DFT results

crystal, symmetry, case, measured, functional, remark, result
CrB2O4, No. 14, -, -, DFT (r2SCAN), -, volume per atom 9.8 Å^3/atom
TlCl, No. 71, -, "TlCl (cubic, Pm-3m): formation enthalpy = -204 kJ/mol (298 K)", r2SCAN+rVV10, -, formation enthalpy -1.20 eV atom⁻¹
Zr3Ir2Al, No. 227, -, -, DFT (r2SCAN), -, formation enthalpy -0.90 eV atom⁻¹
U2PS, R-3m, -, -, r2SCAN+rVV10, -, formation enthalpy -1.53 eV atom⁻¹
NaH3F4, R-3, -, -, r2SCAN+rVV10, -, D_calc 2.17 g/cc; formation energy with respect to competing phases -5 meV atom⁻¹; atomisation energy per atom 3.53 eV atom⁻¹
GaGe2Br4Cl3, No. 2, -, -, r2SCAN+D4, -, D_calc 3.47 g/cc; formation energy with respect to competing phases 15 meV atom⁻¹
MnUF6, Fm-3m, "gap: HSE06, wavelength: 589, thickness: 500", -, r2SCAN+U with independent particles and HSE06's gap, -, IPA optical dielectric constant 2.07
Rb2MnSb4O12, No. 12, -, -, DFT (r2SCAN), the magnetic order is undecided, magnetization M 0.00 μB per atom
ErBi2O4I, No. 123, -, volume = 18.07 Å³/atom (diffraction), DFT-PBE, -, volume per atom 18.8 Å^3/atom
KFeZnP2, Cccm, -, -, DFT (r2SCAN), -, magnetization M 0.00 μB per atom
InIrS3, No. 148, without spin polarization, -, DFT (r2SCAN), -, D_calc 6.93 g/cc; atomisation energy per atom 4.27 eV atom⁻¹
YOCl, No. 59, -, "YOCl (P4/nmm): formation enthalpy = -1005 kJ/mol (powder, 298 K, solution calorimetry in 4 N HCl)", HSE06+D3, -, formation enthalpy -3.31 eV atom⁻¹
Y3Mn5O12, No. 6, -, -, DFT (r2SCAN), -, formation enthalpy -2.78 eV atom⁻¹
K6TlP3, No. 1, -, -, r2SCAN+rVV10, -, volume per atom 32.1 Å^3/atom
TaI3Br2, No. 2, -, -, r2SCAN+rVV10, -, magnetization M 0.00 μB per atom
ZrMnCu2Be2, No. 65, -, -, DFT (r2SCAN), -, formation enthalpy -0.13 eV atom⁻¹
CaMg2AlN3, P63/mmc, -, "band gap = 3.54 eV (hexagonal layered, split Al site, powder, 300 K, diffuse reflection spectroscopy)", hybrid DFT (HSE06), -, calculated bandgap 2.34 eV
CaHfF6, No. 163, -, -, DFT (r2SCAN), -, volume per atom 16.9 Å^3/atom
LiLaS2, R-3m, -, -, hybrid DFT (HSE06), -, calculated bandgap 2.93 eV
AgPb2BiSe4, No. 65, -, -, r2SCAN+rVV10, -, bulk elastic modulus 56 GPa
K2NbO3F, I4mm, -, -, DFT (r2SCAN), -, D_calc 3.69 g/cc; formation energy with respect to competing phases -4 meV atom⁻¹; atomisation energy per atom 5.33 eV atom⁻¹
KCaCl3, No. 161, -, -, hybrid DFT (HSE06), -, calculated E_g^dir 6.82 eV
K2TlTaS4, No. 40, -, -, r2SCAN+rVV10, -, magnetization M 0.00 μB per atom
Ni9O8Cl2, No. 166, -, -, DFT (r2SCAN), -, D_calc 6.05 g/cc; formation energy with respect to competing phases 68 meV atom⁻¹; atomisation energy per atom 4.62 eV atom⁻¹